We ran r2SCAN+U on VCa5O6 [C2/m] and found that its E_form is -3.1 eV/atom.
When a random alloy of ZnSn0.75Ge0.25P2 [I-42d] is calculated with r²SCAN, the E_form is -0.3 eV/atom.
We ran r2SCAN+rVV10 on Sb2Si3O9 [P63/m] and found that its E_form is -2.5 eV/atom.
We ran r²SCAN on a random solid solution of BPAs (As content 89.2%) [F-43m] and found that its E_form is -0.1 eV/atom.
When Ba6Bi3O2 [I4/mmm] is calculated with r2SCAN+rVV10, the E_form is -1.8 eV/atom.
In the lab, MnSiO3 (rhodonite, P-1) shows a formation enthalpy of -1320.9 kJ/mol, or -2.738 eV/atom (298.15 K). When pyroxmangite (MnSiO3) is calculated with r2SCAN+U, the E_form is -2.7 eV/atom.
When a random solid solution of MgSi0.75Ge0.25N2 [Pna21] is calculated with r²SCAN, the E_form is -1.2 eV/atom.
Experimentally, AlLaO3 (R-3c) has a formation enthalpy of -1801.6 kJ/mol (perovskite, 298 K). We ran r²SCAN on rhombohedral AlLaO3 [R-3c] and found that its E_form is -3.6 eV/atom.
When V2NiO6 [P-1] is calculated with r2SCAN+U, the E_form is -2.1 eV/atom.
When Ga2NpF6 [P-3m1] is calculated with r2SCAN+rVV10, the E_form is -2.9 eV/atom.
We ran r²SCAN on a random solid solution of Ga0.938V0.062N [P63mc] and found that its E_form is -0.7 eV/atom.
We ran r2SCAN+rVV10 on a random alloy of Sn0.485Zr0.515Se2 [P-3m1] and found that its E_form is -1.0 eV/atom.
We ran r2SCAN+rVV10 on a random solid solution of CdSeS (S content 51.4%) [F-43m] and found that its E_form is -0.8 eV/atom.
When ReYbBa2O6 [Fm-3m] is calculated with r²SCAN, the E_form is -2.9 eV/atom.
We ran r2SCAN+U on a random alloy of Fe1.25In0.75O3 [R-3c] and found that its E_form is -1.7 eV/atom.
We ran r²SCAN on a random solid solution of Cu3AsS3Se [I-42m] and found that its E_form is -0.3 eV/atom.
When Sn2Cd2As3P [C2] is calculated with r2SCAN+rVV10, the E_form is -0.2 eV/atom.
We ran r2SCAN+rVV10 on anti-Ruddlesden–Popper Ba4As2O [I4/mmm] and found that its E_form is -1.8 eV/atom.
When Ba6Sr2Mg [C2/m] is calculated with r²SCAN, the E_form is 0.0 eV/atom.
When ScY3O6 [Ia-3] is calculated with r²SCAN, the E_form is -3.8 eV/atom.
When a random solid solution of (La0.25Bi0.75)2Sn2O7 [Fd-3m] is calculated with r²SCAN (remark: The cell didn't keep the structure that is given, since the atoms of one kind of site moved 0.29 Å together, so its values are those of a distorted form), the E_form is -1.9 eV/atom.
We ran r2SCAN+rVV10 on a random solid solution of InAlP (In content 89.2%) [F-43m] and found that its E_form is -0.4 eV/atom.
When a random solid solution of Ga0.875Fe0.125P [F-43m] is calculated with r²SCAN (remark: HSE06's gap comes out narrower than the semilocal one, so one of them is wrong), the E_form is -0.4 eV/atom.
In experiments on YOF (R-3m), the formation enthalpy is -1235 kJ/mol (powder, 298 K, oxide melt drop solution calorimetry). We ran r²SCAN on YOF [Pnma] and found that its E_form is -4.2 eV/atom.